Cu2 S4 Sn1 Zn1 (space group I-4), C on the S site (CS), 1 in 16; DFT-LDA (remark: doubtful: it includes the strain energy of another functional's geometry); substitutional energy: 4.52 eV
I6 Li2 Te1 (space group R-3), 2D sheet, 2 layers; HSE12s; EA: 4.17 eV
(001) Ge1 Ru2 Si1 surface (space group P21), 9.5 Å film; optB88-vdW (remark: doubtful: it includes the strain energy of another functional's geometry); surface energy γ: 2.28 J/m²
Li14 Mn2 O9 (space group P-3); HSE (remark: doubtful: it includes the strain energy of another functional's geometry); formation enthalpy: -1.85 eV/atom
Bi3 In1 S6 (space group P21/m); GGA-PBEsol; closest atom–atom distance: 2.495 Å
InSbO3 (space group R3m), Ge substituting for Sb, 1 in 7; DD-r2SCANH; computed widest band gap in the vicinity of the Fermi level: 3.494 eV; computed HOMO-LUMO gap: 3.494 eV; M_tot per cell: 1 μB; largest atomic spin magnetic moment: 0.160 μB
Rh1 Zn1, thin (110)-oriented layer, about 10 Å thick; r²SCAN; D(E) averaged from about 0.2 eV below to about 0.2 eV above EF: 0.730 states/eV per atom
In1 Ir2 Ti1 (space group P4/mmm), neutral Ti vacancy (VTi), 32-atom cell; r²SCAN; average outward displacement of the defect's nearest neighbors: -0.047 Å; greatest distance moved by any host atom: 0.159 Å
(100) Cd2 Hg1 S2 Te1 surface (space group I-4m2), 10.8 Å film; SevenNet-l3i5 (machine-learned potential); surface energy γ: 0.20 J/m²
(311) Au surface (space group Im-3m), 6.4 Å film; r²SCAN; surface energy γ: 0.93 J/m² [observed: Au (fcc, Fm-3m): mean surface energy 1.4 J/m² (solid surface tension)]
(101) ThCr2Si2-type LaCo2P2 surface (space group I4/mmm), 10.6 Å film; DFT-LDA; total magnetic moment per atom: 0.00 Bohr magnetons per atom
Al2 In1 Mg1 Sr1 (space group Imm2), Ba on the Sr site (BaSr), 1 in 9; r²SCAN; unit-cell parameter a: 4.520 Å; cell length b: 4.583 Å; cell parameter along the c axis: 12.10 Å; average distance from the dopant site to its 16 nearest neighbors: 3.656 Å; volume change per atom: 0.753 %
C1 Mg1 Sc1 Y2 (space group P4/mmm), neutral C vacancy (VC), 30-atom cell, from the pure elements; r²SCAN; E_form: 1.24 eV
Al3 Cu12 Li1 (space group Im-3m); vdW-DF3-opt1 (remark: doubtful: it includes the strain energy of another functional's geometry); formation enthalpy: -0.16 eV/atom
WMo3P6Sb2 (space group Cm); GAM; D(E) averaged from about 0.4 eV below to about 0.4 eV above EF: 0.206 states/eV per atom
Ag1 B1 O2 (space group C2/c); MACE-MPA-0 (machine-learned potential); formation enthalpy: -1.62 eV/atom
Ca1 N4 P2 (space group Cc), Mo on the P site (MoP) (site 2 of 2), 1 in 8; r2SCAN+D3(BJ); M_tot per cell: 1 μB
Ag3 Al2 Cu1 Ga2 Te8 (space group C2); HSE; formation enthalpy: -0.42 eV/atom
(110) Ba4 Br5 Sb1 surface (space group C2/m), 9.5 Å film; PET-OMAD-S (machine-learned potential); surface energy γ: 0.23 J/m²
Cd1 Ge1 Na2 Se4 (space group I-4), Ga on the Ge site (GaGe), 1 in 4; r2SCAN+D3(BJ) (remark: doubtful: it includes the strain energy of another functional's geometry); substitutional energy: 0.34 eV
SrTcO3, (110) film, about 10 Å thick (on the ordered crystal's own axes), with S for the outermost O; DFT-LDA; E_vac − E_VBM: 4.57 eV
Ge2ZrSnS2Se6 (space group P1); HSE; computed bandgap energy: 0.69 eV
tetradymite-type Sb2SeTe2 (space group R-3m), Al on the Sb site (AlSb), 12.5% Al; HISS+SOC; computed widest band gap in the vicinity of the Fermi level: 0.612 eV; computed HOMO-LUMO gap: 0.612 eV [observed: undoped Sb2SeTe2 (R-3m): band gap 0.34 eV (296 K, optical transmission)]
Al1 Ir1 O4 (space group I41md), neutral interstitial N atom (N(i)), 48-atom cell; r²SCAN; greatest distance moved by any host atom: 0.504 Å
Pb1 Se2 (space group I4/mcm), P on the Se site (PSe), 1 in 16; r²SCAN; unit-cell parameter a: 6.437 Å; cell parameter along the c axis: 7.846 Å; avg. dopant–NN distance: 2.266 Å; volume change per atom: -0.708 %
PdGeS2Se (space group C2/m); DFT-LDA; me*: 0.35 m0
NbWTe4 (space group P-3m1), Bi substituting for W, 1 in 6; DFT-LDA; D(E) averaged from about 0.4 eV below to about 0.4 eV above EF: 0.616 states/eV per atom
Cu1 S1 Sb1 (space group Pnma), Nb on the Sb site (NbSb), 1 in 8; r2SCAN+D3(BJ) (remark: doubtful); substitutional energy: 1.02 eV
RuCo4Al2Si3 (space group Amm2); MS-B86bl; total magnetic moment per atom: 0.25 Bohr magnetons per atom
Cd1 Mg1 Te2 (space group I-42d); r²SCAN; average volume per atom: 34.5 Å^3/atom
Cu1 O1 (space group P42/mmc); r2SCAN-L; D(E) averaged from about 0.4 eV below to about 0.4 eV above EF: 0.584 states/eV per atom
Al5 As5 Sc1 Se1 (space group P1); GGA-PBEsol; D(E) averaged from about 0.4 eV below to about 0.4 eV above EF: 0.205 states/eV per atom; arithmetic mean of the Voigt and Reuss shear moduli: 49.39 GPa; E_VRH: 124.8 GPa; ΔH_mix relative to Sc6As5Se (C2/m) and Al6As5Se (C2/m): 44.80 meV/atom; Hill-averaged Poisson ratio: 0.263; longitudinal sound speed in the polycrystalline material: 5.709 km/s